Calculations on Sn2N2BrI (space group Pmm2) with HSE06+D3(BJ) yield an atomic volume of 21.7 Å^3/atom.
With DFT-PBEsol, we obtain for PbSnTe2 (space group P-1) (C2/m order) an atomic volume of 32.0 Å^3/atom.
Calculations on AuCr3 (space group Pm-3n) with WC yield an atomic volume of 12.8 Å^3/atom.
Calculations on Sn2TeSe6 (space group P-31m) with MACE-MPA-0+D3(BJ) (machine-learned potential) yield an atomic volume of 26.4 Å^3/atom.
Calculations on Sc8Si4TeSe3 (space group R-3m) with PET-OMat-S (machine-learned potential) yield an atomic volume of 21.3 Å^3/atom.
Calculations on normal spinel Mg2SnO4 (space group Fd-3m) with TPSS yield an atomic volume of 11.5 Å^3/atom.
With MACE-MPA-0 (machine-learned potential), we obtain for Pt4LaSi (space group Cmmm) an atomic volume of 18.3 Å^3/atom.
Calculations on V2TiMoS8 (space group Pmm2) with HSE06+D3(BJ) yield an atomic volume of 16.7 Å^3/atom.
Calculations on Mo3Ni2O8 (space group P63mc) (+1% [0001] uniaxial strain) with DFT-PBEsol (remark: doubtful: a label or description may not fit the structure that was computed) yield an atomic volume of 11.0 Å^3/atom.
Calculations on Ba2In2O5 (space group Ima2) with DFT-PBEsol yield an atomic volume of 16.8 Å^3/atom. Experiment gives it a volume of 16.97 Å³/atom (diffraction).
With HSEsol, we obtain for CuCo2Ti3 (space group P4/mmm) an atomic volume of 12.9 Å^3/atom.
With DFT-HSE06, we obtain for Cu2ZnSiS4 (space group Pc) (-1% uniaxial strain along [100]) an atomic volume of 18.2 Å^3/atom. In experiments on unstrained Cu2ZnSiS4 (Pmn21), the volume is 18.26 Å³/atom (296 K, diffraction).
With DFT-HSE06, we obtain for Pt3OsY2Si4 (space group P-4m2) (ε_biax = -2.4% in the (001) plane) an atomic volume of 16.4 Å^3/atom.
Calculations on GaAlCo2Ta8 (space group P422) (ε_biax = -1% in the (001) plane) with DFT-r2SCAN yield an atomic volume of 16.0 Å^3/atom.
With DFT-r2SCAN, we obtain for ZrGeSiN4 (space group Imma) an atomic volume of 10.7 Å^3/atom.
Calculations on AgAu5Sb (space group P4/mmm) (ε_biax = -3% in the (100) plane) with DFT-PBEsol yield an atomic volume of 18.8 Å^3/atom.
With PET-MAD-S 1.6 (machine-learned potential), we obtain for ordered ZnS0.25Se0.75 (space group Pmn21) an atomic volume of 22.0 Å^3/atom.
Calculations on AlIn2N3 (space group Cmc21) with DFT-PBEsol yield an atomic volume of 13.6 Å^3/atom.
Calculations on Co3Sn4 (space group R-3m) with DFT-HSE06 yield an atomic volume of 17.0 Å^3/atom.
Calculations on Co8TiY3 (space group R3m) with DFT-PBEsol yield an atomic volume of 13.8 Å^3/atom.
Calculations on GaPtMo (space group Cmmm) (-1% [100] uniaxial strain) with DFT-HSE06 (remark: doubtful: it relaxed to a cell whose proportions differ from the given one's by over 8%) yield an atomic volume of 15.1 Å^3/atom.
Calculations on GaInPAs (space group Cm) (+1% [001] uniaxial strain) with DFT-PBEsol yield an atomic volume of 24.1 Å^3/atom.
With MACE-MPA-0 (machine-learned potential), we obtain for CoV5Si2 (space group P-4m2) (+1.2% [110] uniaxial strain) an atomic volume of 12.4 Å^3/atom.
Calculations on NbS2 (space group P63/mmc) (-3% uniaxial strain along [11-20]) with r2SCAN+D3(BJ) yield an atomic volume of 18.8 Å^3/atom.